Calculated properties

formula; symmetry; system; method; remark; result; experimental value
InGaTa4Te4; Pbam; -; r²SCAN; -; "shear modulus 14 GPa; Young's modulus (Y) 35 GPa"; -
CdSiAsP; I2_12_12_1, No. 24; (012) face; r2SCAN+rVV10; -; surface energy 0.87 J/m²; -
Ta3Co2Si; Fd-3m, No. 227; -; r²SCAN; -; mean atomic volume 14.2 Å^3/atom; -
Ca2Zr3O8; C2/m, No. 12; -; HSE; -; theoretical minimum direct energy gap 5.51 eV; -
Mg4NbRh4Ga; Cmmm; (010) surface, sites: 2; RPA, on RPBE's structures; -; RPA adsorption energy of CO -0.27 eV; -
W2Te3Se; P3m1; -; r2SCAN+rVV10; -; E_form -0.19 eV per atom; -
KZr3N4; R-3m, No. 166; -; r2SCAN+rVV10; -; "shear modulus 100 GPa; Young's modulus (Y) 249 GPa"; -
Zn4PS2I; I-42m; (110) surface; r²SCAN; -; surface energy 0.43 J/m²; -
SrMnO3 (strontium manganite); Pm-3m, No. 221; (211) face; r²SCAN; -; surface energy 1.32 J/m²; -
Pd2Te3; R-3c; (0001) surface, slab: large; RPBE; -; "Ead of H using RPBE 0.49 eV; ΔE_OOH* (RPBE) 4.27 eV; RPBE-calculated ΔE_ads(H) − ΔE_ads(OOH) -3.78 eV"; -
FeAsO4 (ferric arsenate); P3_121, No. 152; -; r2SCAN+U; -; "maximum on-site magnetic moment 3.84 Bohr magnetons; net magnetization 0.00 T; energy gain of the FM state over the most stable alternative spin configuration -14 meV per magnetic atom"; FeAsO4 (P21/c): ordered moment 4.01 μB (for Fe, 4.2 K, time-of-flight neutron powder diffraction)
CuSb6O8(SO4)2; P-1, No. 2; -; r2SCAN+U+rVV10; the magnetic order is undecided; "maximum on-site magnetic moment 0.70 Bohr magnetons; net magnetization 0.03 T; energy gain of the FM state over the most stable alternative spin configuration -1 meV per magnetic atom"; -
Zr2Si3Te; Cmcm, No. 63; -; r²SCAN; -; "mass density 5.45 g/cm3; signed distance to the hull of all other phases (positive above) -3 meV/atom; cohesive energy (E_coh) 5.39 eV per atom; DOS at the Fermi level 0.21 per eV per atom"; -
CdBeS2; I-42d, No. 122; P(S); the study of a defect (r2SCAN+rVV10, along one configuration coordinate); -; "acceptor-related photoluminescence bandwidth (room temperature) 0.36 eV; Huang-Rhys factor of the defect 8.5"; -
MgPt2Si; P6_3/mmc, No. 194; (10-12) face, slab: large; learned potential, on a structure that it relaxed and DFT didn't; -; machine-learning force field (MLFF) adsorption energy ΔE_ads of Cl at a geometry relaxed only with the MLFF -1.28 eV; -
Sr2NbO4; I4/mmm, No. 139; (101) face; r2SCAN+rVV10; -; vacuum work function 2.61 eV; -